ZnCd2Pt (space group P4/mmm, #123); PBEsol; lowest zone-center optical phonon frequency (negative if imaginary): 95.65 cm-1
SrZnAsF (space group P4/nmm), on the lattice of SrZnPF; PBEsol; lowest zone-center optical phonon frequency (negative if imaginary): 84.49 cm-1
InGaN2 (space group P-4m2); r2SCAN; electron effective mass: 0.08 m_0
IrMnCa3O6 (space group R-3c, #167); PBE+U; magnetization M: 0.36 Bohr magnetons per atom
InCuGa2O4 (space group P-6m2), +2.25% shear strain between [0001] and [11-20]; r2SCAN; total energy per atom referenced to zero strain: 0.775 meV/atom; stress in shear: 0.926 GPa
Al4In2N5P (space group P3m1, #156), -1% isotropic strain within the (0001) plane; PBE; computed band gap E_g: 0.00 eV
Na3As-type trisodium antimonide, at 2 GPa; PBEsol; computed band gap E_g: 0.64 eV [experiment: Na3Sb (α, P63/mmc) at ambient pressure: band gap = 1.1 eV]
ZnSiN2 (zinc silicon nitride) (space group P3m1, #156); PET-OMAD-S (machine-learned potential) (remark: without LO-TO splitting); top zone-centre optical mode: 999 cm-1
ZrHf2SiO8 (space group Pmm2, #25), keeping the Hf2ZrTiO8 lattice; vdW-DF2; computed band gap E_g: 1.55 eV
MgCuO2 (space group Amm2); PBE+D3(BJ); volume per atom: 10.1 Å³ per atom
VTiC2 (space group Imma, #74); PBEsol (remark: doubtful: it includes the strain energy of another functional's geometry); E_f: -0.70 eV per atom
Hf2LaNaO6 (space group P4/mmm, #123); MACE-MPA-0 (machine-learned potential); isotropic shear modulus μ (Hill approximation): 79.45 GPa; Young's modulus E in the Hill approximation: 206.8 GPa; single-crystal elastic constant C11: 318.4 GPa; single-crystal elastic constant C12: 79.97 GPa; single-crystal elastic constant C13: 108.8 GPa; single-crystal elastic constant C33: 331.4 GPa
ZnHgCdTe3 (space group Cc, #9); PET-OMat-S (machine-learned potential); E_f: -0.36 eV per atom
Au6AgRbS4 (space group Cm, #8); PBE; ρ: 7.516 g/cm³; average distance from each atom to its closest neighbor: 2.438 angstrom; unit-cell parameter a: 17.23 angstrom; cell length b: 4.461 angstrom; cell length c: 8.639 angstrom; interaxial angle β in the conventional cell: 90.23 deg
B3 beryllium selenide, -2.4% strain applied along the [111] axis; GFN1-xTB (tight binding); volume per atom: 16.7 Å³ per atom
rock salt calcium monosulfide; PBEsol; average high-frequency dielectric constant: 5.211; direction-averaged n(0): 2.283; extraordinary minus ordinary refractive index: 0.000
Sn2GeTe3 (space group P-3m1, #164), +0.8% strain applied along the [1-100] axis; HSE06@PBE; computed smallest direct gap: 0.359 eV
NbHfN2 (space group P4/mmm, #123); r2SCAN (remark: doubtful); avg. Fermi velocity v_F: 8.186 10⁵ m/s
ordered TaAs0.5P0.5 (space group P-6m2, #187), +2% strain applied along the [11-20] axis; PBEsol; lowest zone-center optical phonon frequency (negative if imaginary): 152.8 cm-1
La2ZnO4 (space group I4/mmm, #139); r2SCAN (remark: doubtful: it includes the strain energy of another functional's geometry); E_f: -3.08 eV per atom
AlIn4BPAs5 (space group Cm, #8); PBEsol; B-site bond length averaged over the 4 nearest neighbours: 2.194 angstrom
TaNO (space group C2/m, #12); MACE-MPA-0 (machine-learned potential); E_f: -2.04 eV per atom
HgBr2 (mercury dibromide) (space group P42/nmc, #137); HSE06@PBE; computed band gap E_g: 2.39 eV [experiment: HgBr2 (Cmc21): optical gap = 3.6 eV (from a Tauc plot, at an unstated temperature, by diffuse reflectance)]
FePt3 (space group P4/mmm, #123), -0.8% strain applied along the [100] axis; MEAM (force field); volume per atom: 14.2 Å³ per atom [experiment: unstrained FePt3 (Pm-3m): volume = 14.42 Å³/atom (diffraction)]